Calculated properties

- SbSe3Yb (P21/c): r²SCAN+D4 (remark: the magnetic order is undecided) net magnetic moment 0.0 μB per atom
- (041) S5Ti surface (Cmcm): r²SCAN+D4 surface energy 0.2 J/m²
- Al4CO4 (P21): hybrid DFT (HSE06) computed least direct gap 3.75 eV
- AuGaZr3 (P42nm): DFT (r2SCAN) (remark: the magnetic order is undecided) largest atomic moment 0.29 μB, magnetisation 0.08 T, size of the spin polarisation at Fermi level 21 %, lead of parallel spins over the best other order -2.4 meV per magnetic atom
- Hf13C8P3S3 (P3m1): DFT (r2SCAN) volume 15 Å³ per atom
- AlNbZn2 (P42/mmc): DFT (r2SCAN) volume 15 Å³ per atom
- 2H-BaMnO3 (P63/mmc): r²SCAN+U formation energy -2.5 eV per atom
- Ge4InKS4Se6 (I-4): r²SCAN+rVV10 density 3.19 g/cm³, energy above competing phases 40 meV/atom, cohesive energy 3.51 eV/atom
- Sm4IrTl (F-43m): DFT (r2SCAN) formation energy -0.6 eV per atom
- LiBeN (Cmce): DFT (r2SCAN) volume 9 Å³ per atom [measured: LiBeN (P21/c): volume = 8.58 Å³/atom (diffraction)]
- Ba2CuO3 (Immm): r²SCAN+rVV10 density 6.36 g/cm³, energy above competing phases -35 meV/atom, cohesive energy 5.09 eV/atom
- BiCu4Li2O8 (P2/c): DFT (r2SCAN) volume 12 Å³ per atom
- Ba2CdO6Te (Fm-3m): hybrid DFT (HSE06) computed band gap 2.9 eV [measured: Ba2CdO6Te (I4/m): band gap = 3.3 eV (powder, diffuse reflectance)]
- (10-17) N4Sc5 surface (R-3m): r²SCAN+rVV10 surface energy 1.7 J/m²
- Mg2Se4Si (I-4): hybrid DFT (HSE06) computed least direct gap 3.36 eV, computed band gap with spin-orbit coupling 3.22 eV
- Mg2O9Ta2V2 (P-3c1): hybrid DFT (HSE06) formation energy -2.8 eV per atom